First-principles data

PBEsol run on trigonal CdZnTe2 (space group #156) finished: mean atomic volume = 31 Å3/atom
r2SCAN+D3(BJ) run on monoclinic NbW3S8 (space group #8), -3% axial strain in the [010] direction finished: lattice parameter a = 11.23 Å, b = 6.247 Å, lattice parameter c = 6.334 Å, density ρ = 7.031 g/cm^3, average nearest-neighbour interatomic distance = 2.395 Å, shortest W nearest-neighbour distance = 2.390 Å
rev-vdW-DF2 run on monoclinic Sn4S2SeTe (space group #6) finished: density ρ = 5.607 g/cm^3, average nearest-neighbour interatomic distance = 2.712 Å, lattice parameter a = 4.586 Å, b = 4.163 Å, lattice parameter c = 11.56 Å, cell angle beta (conventional cell) = 90.38 degrees
rigid-ion Morse (force field) run on cubic BST 50/50 (BaSrTi2O6) (space group #225), -3% (111) biaxial strain, out-of-plane dimension fixed finished: total energy per atom referenced to zero strain = 31.80 meV per atom, average in-plane stress (σ_xx + σ_yy)/2 (tensile > 0) = -14.67 GPa
WC run on tetragonal CuIn (space group #123), input structure in space group P4/mmm finished: D(E) averaged from about 0.2 eV below to about 0.2 eV above E_F = 0.342 states/eV per atom, mean magnitude of the group velocity on the Fermi surface = 11.08 10⁵ m/s
PBE run on hexagonal MoReSe4 (space group #187) finished: D(E) averaged from about 0.2 eV below to about 0.2 eV above E_F = 0.544 states/eV per atom
PBE run on orthorhombic Fe5Ni (space group #65), [100], [010] shear strain component = +2.25% finished: average nearest-neighbour interatomic distance = 2.464 Å, shortest Fe nearest-neighbour distance = 2.459 Å, longest Fe bond length in the first coordination shell = 2.488 Å
PBEsol run on monoclinic SiGeP2O (space group #4) finished: orientationally averaged effective hole mass (harmonic average) = 0.648 mₑ
r2SCAN run on monoclinic niobium(IV) oxide (NbO2) (space group #12), biaxial ε_∥ = +1.2%, (100) plane finished: longest Nb bond length in the first coordination shell = 2.526 Å, (100) out-of-plane strain = -1.236 %
PBEsol run on cubic MgZn (space group #227) finished: density ρ = 4.360 g/cm^3, average nearest-neighbour interatomic distance = 2.810 Å, lattice parameter a = 6.489 Å, average Mg-site bond length (8 nearest neighbors) = 2.810 Å
rev-vdW-DF2 run on SnSc2Se4, freestanding sheet (remark: doubtful) finished: EA = 5.7 eV
PBE run on orthorhombic In4PAs3 (space group #25), biaxial ε_∥ = +2.4%, (001) plane finished: lattice parameter a = 4.440 Å, b = 8.894 Å, lattice parameter c = 5.961 Å, density ρ = 5.045 g/cm^3, average nearest-neighbour interatomic distance = 2.654 Å, shortest P nearest-neighbour distance = 2.614 Å
PBE run on Mn2FeTe3 (space group R32), -2.25% biaxial strain in the (0001) plane finished: (0001) out-of-plane strain = 2.906 %
PBEsol run on orthorhombic ZrTi2N3 (space group #71) finished: D(E) averaged from about 0.2 eV below to about 0.2 eV above E_F = 0.408 states/eV per atom
LDA run on In2AlSb3 (space group P3m1), -1% uniaxial strain along [11-20] finished: mean lateral strain ε_lat = 0.277 %
PBEsol run on TiVSe2Te2, freestanding sheet, -2% equibiaxial in-plane strain (remark: doubtful) finished: work function φ = 4.6 eV
PBE run on Mg6CdZnO8 (space group P4/mmm) finished: electron band mass = 0.27 mₑ
PET-MAD-S 1.6+D3(BJ) (machine-learned potential) run on cubic caesium hexafluorogermanate (Cs2GeF6) (space group #225) finished: lowest zone-center optical phonon frequency (negative if imaginary) = 76.13 cm⁻¹
PW91 run on tetragonal yttrium orthoniobate (YNbO4) (space group #115) (remark: doubtful) finished: electron band mass = 0.63 mₑ
PBEsol run on tetragonal SrPbTi2O6 (space group #123) finished: mean atomic volume = 12 Å3/atom
PBEsol run on monoclinic Hf2ZrGeO8 (space group #12) finished: mean atomic volume = 10 Å3/atom
PBEsol run on hcp copper, biaxial ε_∥ = +3%, (11-20) plane (remark: doubtful) finished: total energy per atom referenced to zero strain = 13.61 meV per atom, average in-plane stress (σ_xx + σ_yy)/2 (tensile > 0) = 8.408 GPa
r2SCAN run on monoclinic GaAlO3 (space group #12) (remark: doubtful: it includes the strain energy of another functional's geometry) finished: E_form = -2.7 eV per atom
LDA run on rhombohedral SnSi3Ge4 (space group #160), biaxial ε_∥ = -0.75%, (0001) plane finished: mean atomic volume = 23 Å3/atom
MACE-MPA-0 (machine-learned potential) run on rock-salt lead(II) selenide finished: mean atomic volume = 30 Å3/atom; vs measured: volume 28.45 Å³/atom (120 K, diffraction)
GFN1-xTB (tight binding) run on orthorhombic SiGe (space group #45), biaxial ε_∥ = +1.2%, (001) plane finished: mean atomic volume = 22 Å3/atom
SevenNet-l3i5 (machine-learned potential) run on rhombohedral Zr2NO (space group #166), at 2.5 GPa finished: mean atomic volume = 12 Å3/atom
PBEsol run on rhombohedral BaZnF2Cl2 (space group #166) (remark: without LO-TO splitting) finished: highest Γ-point phonon frequency = 427 cm⁻¹
LAK run on trigonal NbCo2 (space group #164) (remark: doubtful: it includes the strain energy of another functional's geometry) finished: E_form = 0.4 eV per atom; vs measured: NbCo2 (Fd-3m): formation enthalpy -13.7 kcal/mol (298 K)
PET-OMat-S (machine-learned potential) run on orthorhombic InGaAlAs3 (space group #25) finished: G_VRH = 32.39 GPa, Young's modulus E in the Hill approximation = 81.67 GPa, VRH Poisson's ratio = 0.261, estimated Vickers hardness (empirical correlation) = 4.891 GPa, polycrystalline longitudinal sound velocity = 4.603 km/s, v_t (polycrystal) = 2.618 km/s
LDA run on MnFe (space group Pm-3m), -3% uniaxial strain along [111] finished: magnetic moment per atom = 1.4 Bohr magnetons per atom
PBEsol run on monoclinic Pb2LaNbO6 (space group #12) (remark: doubtful) finished: orientationally averaged effective hole mass (harmonic average) = 0.871 mₑ